First-principles data

r²SCAN run on CdZnS2 in Ima2, -4.5% biaxial strain in the (100) plane finished: calculated band gap E_g = 1.88 eV
GW (G₀W₀@LDA) run on γ-indium sulphide in P-3m1, (0001)-plane biaxial strain: +1% finished: calculated band gap E_g = 1.18 eV [measured: In2S3 (γ, P-3m1): optical gap = 1.44 eV (300 K, Sb-doped, absorption)]
B3LYP run on Al5P4As in R3m finished: calculated band gap E_g = 2.67 eV
r2SCAN+rVV10 run on ordered W0.5Mo0.5Se1.5Te0.5 in P3m1 finished: calculated band gap E_g = 0.74 eV
PBEsol run on Ti4CN3 in C2/m, (010)-plane biaxial strain: -1% finished: calculated band gap E_g = 0.00 eV
PBE+D3(BJ) run on Nb4S3Se5 in Cm finished: calculated band gap E_g = 0.00 eV
PBEsol run on LiAg2Cd in Fm-3m, in the unit cell of MgAg2Cd finished: calculated band gap E_g = 0.00 eV
GLLB-SC run on ordered Mg0.25Zn0.75O in P3m1 finished: calculated band gap E_g = 3.00 eV [measured: Mg0.25Zn0.75O (alloy, wurtzite, P63mc): band gap = 3.8 eV (film, 300 K, optical absorption)]